Calculated properties

crystal; space group; system; measured; theory; volume [Å^3/atom]
CsLiOs2O6; P63/mmc, hexagonal; -; -; r2SCAN; 13.8
GdNiBi; F-43m; -; -; r2SCAN; 22.8
SrBe(CN2)2; I4/mcm, tetragonal; -; -; r2SCAN; 12.3
VGa; P4/mmm, tetragonal; no spin; -; r2SCAN; 13.7
CoMnO3; R-3; -; -; r2SCAN+rVV10; 9.4
Ca2HIO6; P1, triclinic; -; -; r2SCAN; 13.8
GdNbC2; P63/mmc, hexagonal; -; -; r2SCAN; 13.8
AuS2I; Pnnm; -; -; r2SCAN+D4; 27.5
Pa3Ni20B6; Fm-3m, cubic; -; -; r2SCAN; 10.7
Ca2SnS4; Pnma, orthorhombic; -; -; r2SCANh; 26.8
Mn6Fe3InGa2; Imm2, orthorhombic; -; -; r2SCAN; 14.1
N2H8S2O5; P1, triclinic; -; N2H8S2O5 (Pnma): volume 9.61 Å³/atom (diffraction); r2SCAN+D4; 9.8
Li3N; R3m, rhombohedral; -; Li3N (P6/mmm): volume 11.36 Å³/atom (diffraction); r2SCAN; 8.5
BaCrS2; P4/nmm, tetragonal; -; -; PBE; 24.0
(PCl3)(P4O9); R3, rhombohedral; -; -; r2SCAN+D4; 19.5
HgBr2; Pnma, orthorhombic; -; HgBr2 (Cmc21): volume 32.73 Å³/atom (diffraction); r2SCAN+rVV10; 31.1
CsTiF4; P4/mmm, tetragonal; -; CsTiF4 (P4/nmm): volume 16.91 Å³/atom (diffraction); r2SCAN+U; 17.8
MnThBr6; R3, rhombohedral; -; -; r2SCAN; 35.4
trirutile Bi2MgO6; -; -; -; r2SCAN; 12.7
Th2PaIr3Pd2; Cmcm; -; -; r2SCAN; 20.5
AgP2O6; Pbam, orthorhombic; -; -; r2SCAN; 14.9
NaPd4P2; P4/nmm, tetragonal; -; -; r2SCAN+rVV10; 15.5
RbCrCl3; C2/c, monoclinic; -; -; r2SCAN+U; 27.2
PdPt8Pb; I4/mmm, tetragonal; -; -; r2SCAN; 16.0